Calculations on CuCrTe₂ [No. 115] with rev-vdW-DF2 yield a lattice parameter along the a axis of 4.010 Å, a lattice parameter c of 6.074 Å, a crystallographic density D_x of 6.303 g/cc, a mean distance to the closest neighbouring atom of 2.634 Å and an average spacing between neighboring layers of 6.074 Å. Calculations on LaRhGe₃ [No. 107] with DFT (PBE) yield a lattice parameter along the a axis of 4.461 Å, a lattice parameter c of 10.15 Å, a crystallographic density D_x of 7.554 g/cc, a mean distance to the closest neighbouring atom of 2.604 Å and a minimum distance between any two atoms of 2.421 Å. Measurements on LaRhGe3 (I4mm) find a = 4.419, c = 10.049 Å (body-centred tetragonal, non-centrosymmetric, 300 K, powder XRD). Calculations on Cu(Mn) in manganese aluminum boride MAB phase [No. 65] (1/10 substitution) with DFT (PBEsol) yield a lattice parameter along the a axis of 2.887 Å, a unit-cell edge length b of 11.03 Å, a lattice parameter c of 2.803 Å, a mean dopant-site bond length (CN = 6) of 2.198 Å and a relative change in volume per atom of 1.162 %. Calculations on ordered Ta₀.₅Nb₀.₅C [No. 166] with DFT (PBE) yield a lattice parameter along the a axis of 3.168 Å, a lattice parameter c of 15.54 Å, a crystallographic density D_x of 10.99 g/cc, a mean distance to the closest neighbouring atom of 2.236 Å and a minimum distance between any two atoms of 2.231 Å. Calculations on Sn2GeSiO8 [C2/m] with DFT (PBE) yield a lattice parameter along the a axis of 9.169 Å, a unit-cell edge length b of 6.068 Å and a lattice parameter c of 4.605 Å. With DFT (r2SCAN), we obtain for Sb(As) in rock salt yttrium arsenide (1/16 substitution) a lattice parameter along the a axis of 5.851 Å, a mean dopant-site bond length (CN = 6) of 3.004 Å and a relative change in volume per atom of 1.316 %. Calculations on GaAl₂P₃ [No. 156] with DFT (LDA) yield a lattice parameter along the a axis of 3.834 Å and a lattice parameter c of 9.383 Å. Calculations on Pd2GeSi [Pmn21] with DFT (PBEsol) yield a lattice parameter along the a axis of 3.487 Å, a unit-cell edge length b of 5.667 Å, a lattice parameter c of 6.152 Å, a crystallographic density D_x of 8.566 g/cc, a mean distance to the closest neighbouring atom of 2.461 Å and a minimum distance between any two atoms of 2.423 Å. With DFT (r2SCAN), we obtain for Sb(Te) in NaAlSTe [No. 25] (1/8 substitution) a lattice parameter along the a axis of 3.825 Å, a unit-cell edge length b of 4.210 Å, a lattice parameter c of 6.974 Å, a mean dopant-site bond length (CN = 2) of 2.627 Å and a relative change in volume per atom of -0.060 %. With DFT (r2SCAN), we obtain for Pd₂As [No. 157] a lattice parameter along the a axis of 6.683 Å and a lattice parameter c of 3.644 Å. With DFT (PBEsol), we obtain for Sb substituting for Pb (site 2 of 2) in Pb3SnTe4 [P4/mmm] (1 in 12) a lattice parameter along the a axis of 4.509 Å, a lattice parameter c of 12.77 Å, a mean dopant-site bond length (CN = 6) of 3.127 Å and a relative change in volume per atom of -0.663 %. Calculations on Pt2SeTe3 [Cm] with DFT (PBEsol) yield a lattice parameter along the a axis of 12.23 Å, a unit-cell edge length b of 3.975 Å, a lattice parameter c of 6.875 Å, a crystallographic density D_x of 10.23 g/cc, a mean distance to the closest neighbouring atom of 2.625 Å and a β (conventional cell) of 124.2 deg. With DFT (PBE), we obtain for rock-salt TaC [Fm-3m] a lattice parameter along the a axis of 4.476 Å, a crystallographic density D_x of 14.29 g/cc, a mean distance to the closest neighbouring atom of 2.238 Å and a mean bond length at the C site for 6-fold coordination of 2.238 Å. Experimentally, it has a = 4.453 Å (polycrystal, X-ray diffraction) and a density of 14.65 g/cm³ (cubic, single crystal, 298 K). With DFT (r2SCAN), we obtain for Ru(Ti) in Hf₃ZrTi₂N₆ [No. 2] (1/4 substitution) a lattice parameter along the a axis of 3.166 Å, a unit-cell edge length b of 5.422 Å, a lattice parameter c of 8.336 Å, a mean dopant-site bond length (CN = 6) of 2.234 Å and a relative change in volume per atom of 0.261 %. With DFT (PBE), we obtain for molybdenum [No. 229] a lattice parameter along the a axis of 3.163 Å, a crystallographic density D_x of 10.07 g/cc, a mean distance to the closest neighbouring atom of 2.739 Å and a mean bond length at the Mo site for 8-fold coordination of 2.739 Å. In experiments on Mo (Im-3m), a = 3.15 Å and the density is 10.21 g/cm³ (298 K). Calculations on ordered In₀.₈Ga₀.₂Sb [No. 82] with DFT (PBE) yield a lattice parameter along the a axis of 10.35 Å and a lattice parameter c of 6.552 Å.